{"compound": "Pb24O23S", "space_group": "Amm2", "method": "HSE06+D3", "formation energy [eV/atom]": -1.01}
{"compound": "NbWMo", "space_group": "Fmm2", "system": "(113)-oriented surface", "method": "DFT (r2SCAN)", "surface energy [J/m2]": 2.98}
{"compound": "Ba3Al2N4", "space_group": "Pnna", "method": "r2SCAN+rVV10", "volume [Å³/atom]": 17.5}
{"compound": "Al7Ti8NbN16", "space_group": "P-1", "method": "DFT (r2SCAN)", "shear modulus [GPa]": 194, "Young's modulus [GPa]": 474}
{"compound": "ZrWSi", "space_group": "Pnma", "system": "(112)-oriented surface", "method": "DFT-PBEsol", "surface energy [J/m2]": 2.64}
{"compound": "La3B2N4", "space_group": "Immm", "system": "(110)-oriented surface", "method": "r2SCAN+rVV10", "work function [eV]": 2.29}
{"compound": "α-neodymium(III) sulfide", "observed": "Nd2S3 (phase not stated): band gap = 2.65 eV", "method": "r2SCAN+rVV10", "remark": "4f levels left out", "calculated band gap [eV]": 1.03}
{"compound": "TiNb2Te6", "space_group": "C2/m", "system": "(20-1)-oriented surface", "method": "r2SCAN+rVV10", "surface energy [J/m2]": 0.21}
{"compound": "C6H7NBrCl", "space_group": "Pca21", "observed": "volume = 11.58 Å³/atom (200 K, diffraction)", "method": "r2SCAN+rVV10", "volume [Å³/atom]": 11.2}
{"compound": "BeZnSi2P4", "space_group": "I-4", "system": "carbon atom occupying a beryllium lattice site", "method": "the study of a defect in HSE06 (with r2SCAN's lattice and size correction)", "defect's donor level by HSE06, below the conduction-band bottom [eV]": 1.10, "defect's deepest level by HSE06, from the nearer band edge [eV]": 0.86}
{"compound": "iron tellurate", "space_group": "P42/mnm", "method": "r2SCAN+U", "formation energy [eV/atom]": -1.51}
{"compound": "CaWO4", "space_group": "I41/a", "observed": "volume = 13.04 Å³/atom (298 K, diffraction)", "method": "r2SCAN+rVV10", "volume [Å³/atom]": 12.8}
{"compound": "heptachromium tricarbide", "space_group": "Pnma", "system": "(011)-oriented surface, no spin", "method": "DFT-PBEsol", "work function [eV]": 4.19}
{"compound": "Cd4SeS3", "space_group": "Pmn21", "method": "DD-RSH-CAM with spin-orbit coupling", "calculated band gap [eV]": 2.56}
{"compound": "Zr2VAl3", "space_group": "R-3m", "method": "DFT (r2SCAN)", "mean energy of a set of vacancies [eV]": 2.70}
{"compound": "MgCu4In", "space_group": "F-43m", "system": "(100) surface, slab: large", "method": "RPBE", "adsorption energy of OH by RPBE [eV]": -0.60}